First-principles data

| Formula | Symmetry | System | Functional | Remark | Result | experiment |
|---|---|---|---|---|---|---|
| MoAs | I41md | on the lattice of TaAs | rev-vdW-DF2 | without LO-TO splitting | highest-frequency Γ mode without LO–TO splitting 246 cm-1 | - |
| GdAu6In6 | C2/m | - | PBE+U | - | E_f -0.26 eV per atom | - |
| MgAl2O4 | R3m | - | MACE-MPA-0 (machine-learned potential) | - | volume per atom 9.7 Å^3/atom | MgAl2O4 (Fd-3m): volume 9.42 Å³/atom (diffraction) |
| IrCoAl2 | Fm-3m | - | PET-OMat-S (machine-learned potential) | - | volume per atom 12.8 Å^3/atom | - |
| In6As2PSb3 | P31m | - | PBE+D3 | doubtful: it includes the strain energy of another functional's geometry | E_f -0.14 eV per atom | - |
| Li2NbSbO6 | R3 | - | SevenNet-0 (machine-learned potential) | - | volume per atom 10.9 Å^3/atom | - |
| In2GeSiO7 | Cm | - | PBEsol | doubtful | directionally averaged hole effective mass (harmonic mean) 1.974 m_e | - |
| Sc2Al3BN6 | P3m1 | - | RPBE | - | directionally averaged hole effective mass (harmonic mean) 1.388 m_e | - |
| CsCrP2Se7 | C2 | -0.5% uniaxial strain along [100] | PBE | - | total magnetic moment per atom 0.27 Bohr magnetons per atom | - |
| NbW2MoSi8 | P2/m | - | PET-MAD-S 1.6 (machine-learned potential) | - | K0 186 GPa | - |
| SrLaInO4 | I4mm | - | LDA | - | electron effective mass m* 0.73 m_e | - |
| Sn4S2SeTe | Pmmm | - | SevenNet-0 (machine-learned potential) | - | lowest zone-centre optic mode frequency (negative when imaginary) -131.3 cm-1 | - |